Computed values

NiVO4 (P2/c), -1.5% uniaxial strain along [010]
functional: SevenNet-0 (machine-learned potential)
atomic volume: 10.3 A^3/atom

CaAu4P2 (R-3m)
functional: PBEsol
atomic volume: 18.3 A^3/atom

ordered In₀.₂₅Al₀.₇₅As₀.₈₇₅Sb₀.₁₂₅ (P3m1)
functional: GFN1-xTB (tight binding)
atomic volume: 23.3 A^3/atom

H₈NC₃Cl (P2₁/c), +2.4% uniaxial strain parallel to [010]
functional: r²SCAN
atomic volume: 9.6 A^3/atom
experiment: unstrained H8NC3Cl (P21/c): volume = 9.43 Å³/atom (293 K, diffraction)

LaNiAs₂ (P4/nmm)
functional: PET-MAD-S 1.6 (machine-learned potential)
atomic volume: 20.3 A^3/atom

Hg₂CdTe₃ (P-3m1)
functional: PBEsol+D3(BJ)
atomic volume: 26.0 A^3/atom

Ga4TeSe3 (Cm), +0.8% uniaxial strain along [010]
functional: r2SCAN+D3(BJ)
atomic volume: 26.2 A^3/atom

Al6Ge5 (R-3c)
functional: PBEsol
atomic volume: 20.1 A^3/atom

ZrNb₂VN₄ (P2/m), opposite spins on successive (100) layers
functional: r²SCAN
atomic volume: 10.8 A^3/atom

C₆H₅FN₂ (P-1)
functional: PET-MAD-S 1.6+D3(BJ) (machine-learned potential)
atomic volume: 10.0 A^3/atom

Sr₄Ni₅Pd₃Sn₂Ge₆ (Fmm2)
functional: PBEsol
atomic volume: 18.5 A^3/atom

Ba₄YSbS₈ (Cmmm)
functional: PBEsol
atomic volume: 27.9 A^3/atom

Pb4S3Se (Amm2)
functional: r2SCAN+rVV10
atomic volume: 26.6 A^3/atom

FeSeO (P2₁/c), at 15 gigapascals
functional: PBEsol
atomic volume: 10.9 A^3/atom

TaNb3Co4P4 (Pm), at 3 GPa
functional: PBEsol
atomic volume: 12.3 A^3/atom

Mn₂CoPd₉ (P4/mmm)
functional: BEEF-vdW
atomic volume: 15.3 A^3/atom